hybrid DFT (HSE06) predicts that BeZnCdTe3 (space group Cc) has a ΔHf of -0.55 eV/atom.
DFT (LDA) gives Al5N2As3 (space group R3m) (remark: doubtful: it includes the strain energy of another functional's geometry) a ΔHf of -0.54 eV/atom.
hybrid DFT (HSE06) gives hexagonal Sc2Ge (space group #194) a ΔHf of -0.63 eV/atom.
r2SCAN-L predicts that tetragonal ZrTiPd (space group #129) has a ΔHf of -0.42 eV/atom.
DFT (r2SCAN) gives tetragonal SrNbO3 (space group #127) a ΔHf of -3.10 eV/atom.
r2SCAN+rVV10+SOC predicts that rhombohedral Mg2Cd5S7 (space group #160) has a ΔHf of -1.08 eV/atom.
LAK predicts that rhombohedral CaHfN2 (space group #166) (remark: doubtful: it includes the strain energy of another functional's geometry) has a ΔHf of -0.96 eV/atom.
DFT (r2SCAN) gives orthorhombic LuTaN2O (space group #46) a ΔHf of -2.16 eV/atom.
PET-OMAD-S (machine-learned potential) predicts that tetragonal ordered Hg0.5Zn0.5SnP2 (space group #82) has a ΔHf of -0.08 eV/atom.
BLYP+D3 gives tetragonal POCl (space group #129) a ΔHf of -0.59 eV/atom.
AM05 predicts that cubic caesium selenide (space group #225) has a ΔHf of -1.06 eV/atom.
TM predicts that KInO2 (space group Pna21) has a ΔHf of -1.59 eV/atom.
DFT (LDA) predicts that PbTi4O9 (space group C2) (remark: doubtful: it includes the strain energy of another functional's geometry) has a ΔHf of -3.08 eV/atom.
hybrid DFT (HSE06) gives In3GaP3As (space group Amm2) a ΔHf of -0.37 eV/atom.
DFT (PBEsol) predicts that orthorhombic Ti5Ir (space group #65) has a ΔHf of -0.36 eV/atom.
optB88-vdW predicts that tetragonal MoAg8 (space group #139) (remark: doubtful: it includes the strain energy of another functional's geometry) has a ΔHf of 0.31 eV/atom.
DFT (r2SCAN) gives monoclinic MgLa2TiO6 (space group #12) a ΔHf of -3.56 eV/atom.
hybrid DFT (HSE06) gives trigonal SrLa2Se3 (space group #164) a ΔHf of -2.21 eV/atom.
vdW-DF2 predicts that tetragonal Ta2TiC3 (space group #139) has a ΔHf of -0.74 eV/atom.
PET-OMat-S (machine-learned potential) predicts that tetragonal LiBaAlBi2 (space group #119) has a ΔHf of -0.50 eV/atom.
MACE-MPA-0 (machine-learned potential) predicts that tetragonal Cu2Ag2SnSb (space group #99) has a ΔHf of 0.05 eV/atom.
hybrid DFT (HSE06) predicts that wolframite-type gallium tantalate has a ΔHf of -2.53 eV/atom.
PET-MAD-S 1.6 (machine-learned potential) gives monoclinic Mg4Hg2Se4TeS (space group #8) a ΔHf of -1.03 eV/atom.
hybrid DFT (HSE06) predicts that hexagonal LiSrAs (space group #194) has a ΔHf of -1.16 eV/atom.
WC predicts that tetragonal TaAlW6 (space group #123) (remark: doubtful: it includes the strain energy of another functional's geometry) has a ΔHf of 0.05 eV/atom.
DFT (PBEsol) gives hexagonal Mg2LaCuP3 (space group #194) a ΔHf of -0.68 eV/atom.
SCAN gives tetragonal zinc tungstate (space group #88) (remark: doubtful: it includes the strain energy of another functional's geometry) a ΔHf of -2.01 eV/atom. Experimentally, ZnWO4 (P2/c) has a formation enthalpy of -1231 kJ/mol (298 K, Kubaschewski's thermochemical tables).
optB88-vdW predicts that Mg3Y3IrSi2 (space group P-62m) (remark: doubtful: it includes the strain energy of another functional's geometry) has a ΔHf of -0.71 eV/atom.
hybrid DFT (HSE06) gives tetragonal BaIr2Sn2 (space group #139) a ΔHf of -0.50 eV/atom.
MACE-MPA-0 (machine-learned potential) gives MoGe2 (space group P6222) a ΔHf of -0.13 eV/atom.
DFT (PBEsol) gives Ca6HfSe5S3 (space group Fmm2) a ΔHf of -1.96 eV/atom.
r2SCAN+SOC gives Ti2MoSi2 (space group C2/m) a ΔHf of -0.34 eV/atom.